Computed values

| formula | symmetry | system | theory | remark | static dielectric constant | expt. |
|---|---|---|---|---|---|---|
| ordered In0.5Ga0.25Al0.25P | #8 | - | r²SCAN | - | 11.6 | - |
| CuAu-ordered GaP0.5As0.5 | #115 | +1% biaxial strain parallel to (100) | GGA-PBE | doubtful | 16.0 | - |
| cadmium chloride (CdCl2) | #115 | - | PBE+D3(BJ) | - | 8.4 | - |
| IMg2P | #156 | at the lattice parameters of Mg2PBr | GGA-PBE | - | 11.3 | - |
| zinc-blende InP | - | - | GGA-PBEsol | doubtful | 15.3 | static permittivity 12.4 (zincblende, 298 K) |
| tetragonal InLiO2 | - | - | GGA-PBEsol | - | 22.8 | - |
| GeN4Si2 | #6 | - | GGA-PBE | - | 8.9 | - |
| AlBaHSi | #156 | +1% biaxial strain parallel to (0001) | GGA-PBE | doubtful | 20.4 | - |
| tin titanium oxide (SnTiO4) | #109 | at the lattice parameters of GeTiO4 | GGA-PBE | - | 33.3 | - |
| ordered Mg0.4Cd0.2Zn0.4Se | #44 | - | GGA-PBEsol | - | 9.2 | - |
| NaCl-type BrLi | - | - | GGA-PBEsol | - | 12.4 | static permittivity 13.25 (tabulated) |
| HfSiO4 | Cmmm | at 4.5 GPa | GGA-PBEsol | - | 20.5 | HfSiO4 (amorphous) at ambient pressure: static permittivity 11 |